{"compound": "rutile SnO2", "space_group": "P42/mnm", "method": "rigid-ion Morse (force field)", "average volume per atom [Å³ per atom]": 12.0, "lab value": "volume = 11.91 Å³/atom (diffraction)"}